Calculated properties

- orthoenstatite MgSiO₃, +4.5% shear strain between [010] and [001]: PBEsol lowest optical phonon at the zone centre (negative if imaginary) 79.19 cm⁻¹, mean electronic relative permittivity 2.923, long-wavelength refractive index (mean over directions) 1.710 [observed: unstrained MgSiO3 (Pbca): electronic permittivity = 2.66 (along c, 60 K, polarised infrared reflectance); unstrained MgSiO3 (enstatite, Pbca): refractive index = 1.659 (at 589 nm, mean index)]
- Re2S2SeTe [Pm]: rVV10 formation energy -0.2 eV per atom
- CH4N2O [P21212], at 1 GPa: rVV10 (remark: doubtful) mean electron effective mass 1.03 electron masses
- SrCaO₄ [C2, No. 5]: HLE17 hole mass (harmonic mean over directions) 1.915 m_e
- Co₂Cu₃Fe₃ [Pm, No. 6]: HSE06 (remark: doubtful: it includes the strain energy of another functional's geometry) formation energy 0.1 eV per atom
- Ti₂Ag₃Al₃ [Pmmm, No. 47]: MACE-MPA-0 (machine-learned potential) lowest optical phonon at the zone centre (negative if imaginary) 63.22 cm⁻¹
- Sr₂ScTaO₆ [P4/mmm, No. 123], on the lattice of Ba2ScTaO6: HSE03 calculated band gap 2.4 eV
- WAs [Pnma, No. 62], +3% biaxial strain in the (001) plane: r²SCAN density of states within about 0.2 eV of the Fermi level 0.410 states/eV per atom, energy relative to the unstrained cell 19.40 meV/atom, mean in-plane stress, positive in tension 5.703 GPa
- Ni₂TiO₄ [Fd-3m, No. 227]: r²SCAN volume 10 Å³ per atom
- TiNi₂Si₆ [P-3m1, No. 164]: MACE-MPA-0 (machine-learned potential) elastic constant C44 70.26 GPa, Poisson's ratio (Hill average) 0.303, longitudinal speed of sound in a polycrystal 7.058 km/s, transverse speed of sound in a polycrystal 3.751 km/s, elastic Debye temperature 511.9 K
- C12H6N2O2S2 [P21/c], at 6 GPa: GW (G0W0@r2SCAN) calculated smallest direct gap 1.985 eV
- MgSc₃Ni₂ [P4/mmm, No. 123]: r²SCAN formation energy -0.4 eV per atom
- Be₂HgZn₂Se₅ [R3m, No. 160], -0.75% uniaxial strain along [11-20]: PBEsol hole mass (harmonic mean over directions) 0.360 m_e, energy relative to the unstrained cell 0.306 meV/atom, uniaxial stress, positive in tension -0.565 GPa
- PdNi₂ [P-3m1, No. 164]: MACE-MPA-0 (machine-learned potential) elastic constant C44 73.08 GPa, Poisson's ratio (Hill average) 0.316, longitudinal speed of sound in a polycrystal 5.473 km/s, transverse speed of sound in a polycrystal 2.837 km/s, elastic Debye temperature 405.9 K
- SrPb₂SnTe₃S [Pm, No. 6], +2% uniaxial strain along [100], other dimensions held: HLE17 (remark: doubtful) hole mass (harmonic mean over directions) 0.235 m_e
- In₄Al₂P₅As [P3m1, No. 156], +0.8% biaxial strain in the (0001) plane: HSE06 mean electron effective mass 0.12 electron masses
- VSi₂C₃ [Cmc2₁, No. 36], Cmc21 order with 44% unlike pairs: r2SCAN+rVV10 density of states within about 0.4 eV of the Fermi level 0.292 states/eV per atom, spin polarisation near the Fermi level 89.80 %, largest spin moment on one atom 1.025 μB
- CdBe3S3Se [Amm2]: r²SCAN hole mass (harmonic mean over directions) 0.493 m_e
- Ni₂GeSi [P4/nmm, No. 129], -3% biaxial strain in the (001) plane: PET-OMat-S (machine-learned potential) volume 12 Å³ per atom
- Mn5CoNi [R3m], +1% biaxial strain in the (0001) plane: PET-OMAD-S (machine-learned potential) volume 10 Å³ per atom
- RbKC₂O₂ [Cmcm, No. 63], -3% uniaxial strain along [010]: r²SCAN (remark: doubtful) hole mass (harmonic mean over directions) 2.418 m_e
- Cs2BaZn2S4 [C2/m]: SevenNet-0+D3(BJ) (machine-learned potential) volume 29 Å³ per atom
- Co₂CuAl₄ [C2/m, No. 12]: PET-OMat-S (machine-learned potential) volume 14 Å³ per atom
- UCo₂Ni₂Sn [Imm2, No. 44], +3.6% biaxial strain in the (100) plane: TM (remark: doubtful: the average over energy may be far from the value at the Fermi level itself, and can even change the other way) density of states within about 0.2 eV of the Fermi level 1.231 states/eV per atom
- TiNbSn2S8 [P2/m]: rev-vdW-DF2 volume 21 Å³ per atom
- Cu2SnTe3 [Imm2], at 1 GPa: v2-sregTM density of states within about 0.2 eV of the Fermi level 0.096 states/eV per atom
- Hf₅ZrC₂P₂ [Amm2, No. 38], +1.5% biaxial strain in the (100) plane: r²SCAN longest distance from C to its first shell of neighbours 2.323 Å, strain normal to the (100) plane -0.975 %
- VTi2NbO8 [Cmm2]: optB88-vdW density of states within about 0.4 eV of the Fermi level 0.362 states/eV per atom, spin polarisation near the Fermi level 83.49 %, largest spin moment on one atom 1.536 μB
- NbVReMoB₄ [Amm2, No. 38], -0.5% biaxial strain in the (100) plane: PBEsol volume 10 Å³ per atom
- coesite (SiO2) [C2/c], -2.4% uniaxial strain along [001]: PBEsol hole mass (harmonic mean over directions) 3.365 m_e, energy relative to the unstrained cell 2.679 meV/atom, uniaxial stress, positive in tension -2.779 GPa
- Ga₃Se₂ [R-3m, No. 166]: HSE06 calculated band gap 0.0 eV
- Al₄As₃Sb [I2₁2₁2₁, No. 24]: DD-PBE0 median energy of the optical transitions 4.716 eV